Computed values

Ga5AlN6 (space group P31m), C substituting for N (site 1 of 3), 16.7% C
functional: WC
calculated widest gap in the density of states around EF: 1.956 eV
calculated HOMO-LUMO gap: 0.000 eV

monoclinic YSc5N6 (space group P2/m, no. 10), neutral vacant N site (site 4 of 4), supercell of 24 atoms
functional: r2SCAN
mean outward displacement of first-shell atoms from the defect site: 0.074 Å
largest displacement of a host atom: 0.082 Å

Ta4As3P (space group C2), Ge substituting for As (site 2 of 2), 1 in 12
functional: PBE
remark: doubtful
energy of substitution: 1.0 eV

α-Sr2VO4 (001) surface (space group I4/mmm, no. 139), d_slab = 19.2 Å
functional: r2SCAN
D(E) averaged from about 0.2 eV below to about 0.2 eV above EF: 0.332 states/eV per atom
degree of spin polarisation around EF: 97.50 %
maximum local spin moment: 1.019 μB

monoclinic Sn5GeSi2 (space group Cm, no. 8)
functional: vdW-DF-C09
average volume per atom: 30 Å³/atom

tetragonal LiCuO (space group I4/mmm, no. 139), substitutional Cd impurity at the Li site, 1 out of 12
functional: PBE
a-axis length: 8.554 Å
unit-cell parameter c: 3.904 Å
avg. dopant–NN distance (4 neighbors): 2.725 Å
volumetric strain based on volume per atom: 1.813 %

Li2AgIn2 (space group R3m)
functional: PET-MAD-S 1.6 (machine-learned potential)
GH: 16.96 GPa
Hill Young's modulus EH: 45.35 GPa
highest Gamma-point phonon wavenumber of the calculated cell: 310.6 cm^-1
Poisson's ratio (Hill): 0.337
aggregate compressional wave velocity VP: 3.346 km/s
aggregate shear-wave velocity VS: 1.657 km/s

orthorhombic WZrSi2 (010) surface (space group Pmc2_1, no. 26), d_slab = 14.9 Å
functional: r2SCAN
average nearest-neighbour interatomic distance: 2.487 Å
slab thickness between the outermost nuclei: 14.00 Å
minimum atomic pair distance r_min: 2.342 Å

cubic Li4Zn4AsP3 (space group P-43m, no. 215)
functional: LDA
mh* (harmonic average over directions): 0.201 mₑ
GH: 54.56 GPa
Hill Young's modulus EH: 132.2 GPa
highest Gamma-point phonon wavenumber of the calculated cell: 417.3 cm^-1
alloy formation enthalpy from the F-43m parent compounds LiZnAs and LiZnP: 3.189 meV atom⁻¹
Poisson's ratio (Hill): 0.211

hexagonal TaNbC2 (11-20) surface (space group P-6m2, no. 187), d_slab = 9.2 Å
functional: PBEsol
D(E) averaged from about 0.2 eV below to about 0.2 eV above EF: 0.552 states/eV per atom

rhombohedral NiAl (space group R-3m, no. 166), neutral vacant Al site, in-plane biaxial strain of +1.6%, (0001) orientation (pseudocubic {111}), 32-atom simulation cell, Al-rich growth conditions
functional: r2SCAN
formation energy: 2.3 eV

monoclinic CaMgH4 (100) surface (space group P2_1/m, no. 11), d_slab = 5.8 Å
functional: MACE-MPA-0 (machine-learned potential)
surface energy γ: 0.9 J m⁻²

orthorhombic Mn2FeO6 (space group Cmce, no. 64)
functional: PBE+D3(BJ)
remark: not the ground state; doubtful
D(E) averaged from about 0.4 eV below to about 0.4 eV above EF: 0.379 states/eV per atom
degree of spin polarisation around EF: -90.80 %

monoclinic Cd6SSe5 (space group Cm, no. 8), neutral vacant Cd site (site 5 of 6), 24-atom supercell, elemental reference states
functional: r²SCAN+D3(BJ)
remark: doubtful: it includes the strain energy of another functional's geometry
formation energy: 4.1 eV

Ir2SbAsS2 (space group P21), (001) surface, 11.8 Å film
functional: HSE06@PBE
IP: 5.4 eV

MoP (space group P-6m2), (11-20) surface, 6.5 Å film
functional: RPBE
work function φ: 4.4 eV

monoclinic YLuO3 (space group C2/m, no. 12)
functional: r2SCAN
mh* (harmonic average over directions): 0.987 mₑ
highest Gamma-point phonon wavenumber of the calculated cell: 614.6 cm^-1
alloy formation enthalpy from the P-3m1 parent compounds Y2O3 and Lu2O3: 2.437 meV atom⁻¹

tetragonal SrLaBi (100) surface (space group I4/mmm, no. 139), d_slab = 7.3 Å
functional: PBE
calculated electronic band gap: 0.0 eV

β-InGaO3 (001) surface, d_slab = 17.7 Å
functional: rev-vdW-DF2
CBM depth below vacuum: 6.2 eV

rhombohedral Sb2SSeTe (space group R3m, no. 160), neutral interstitial Te, supercell of 35 atoms
functional: PBE+D3(BJ)
largest displacement of a host atom: 1.709 Å

trigonal MgAg (space group P3m1, no. 156), neutral vacant Mg site (site 6 of 6), supercell of 48 atoms
functional: PBEsol
mean outward displacement of first-shell atoms from the defect site: -0.018 Å
largest displacement of a host atom: 0.068 Å

zinc-blende CuCl (space group F-43m)
functional: PBEsol
aggregate compressional wave velocity VP: 4.142 km/s
aggregate shear-wave velocity VS: 1.515 km/s
θD^el: 193.4 K
experimental value: longitudinal speed of sound 3.512 km/s (zincblende, Hill average from single-crystal stiffnesses, ultrasonic pulse), transverse speed of sound 1.456 km/s (zincblende, Hill average from single-crystal stiffnesses, ultrasonic pulse), Debye temperature 179 K

Nb2AsP (space group Imm2), neutral As-on-Nb antisite (next to 2 As and 4 P), 36-atom cell, from the pure elements
functional: PET-OMat-S (machine-learned potential)
formation energy: 3.1 eV

monoclinic InGa4P4Sb (space group Cm, no. 8), neutral In-on-Ga antisite defect (site 2 of 4), 30-atom supercell, elemental reference states
functional: PET-OMat-S (machine-learned potential)
formation energy: 0.3 eV

tetragonal CrTiCN (110) surface (space group P4/mmm, no. 123), d_slab = 4.2 Å
functional: PBE
remark: doubtful: it includes the strain energy of another functional's geometry
surface energy γ: 1.3 J m⁻²

rhombohedral AgLiTcCl6 (space group R3, no. 146), substitutional Zn impurity at the Li site, 1 out of 4
functional: PBEsol
energy of substitution: 1.3 eV

orthorhombic Al3InAs2Sb2 (space group Fmm2, no. 42)
functional: HSE06
remark: doubtful: it includes the strain energy of another functional's geometry
alloy formation enthalpy from the P-4m2 parent compounds In2AsSb and Al2AsSb: 3.018 meV atom⁻¹

trigonal Ti2NbCN2 (space group P3m1, no. 156), neutral vacant Nb site, supercell of 24 atoms
functional: PBEsol
D(E) averaged from about 0.4 eV below to about 0.4 eV above EF: 0.343 states/eV per atom

tetragonal HfTi3 (space group P4/mmm, no. 123)
functional: LDA
D(E) averaged from about 0.2 eV below to about 0.2 eV above EF: 1.808 states/eV per atom

SiSn (space group R-3m)
functional: PBEsol
enthalpy of formation: 0.2 eV/atom

hexagonal Gd2O3 (0001) surface, d_slab = 17.9 Å
functional: PBE
CBM depth below vacuum: 2.9 eV
experimental value: Gd2O3 (Ia-3): electron affinity 2.5 eV

tetragonal AlHf2VO8 (space group I-4, no. 82), neutral vacant O site (next to 1 Al), supercell of 24 atoms
functional: PBE
total spin moment per cell: 2 μB
maximum local spin moment: 0.946 μB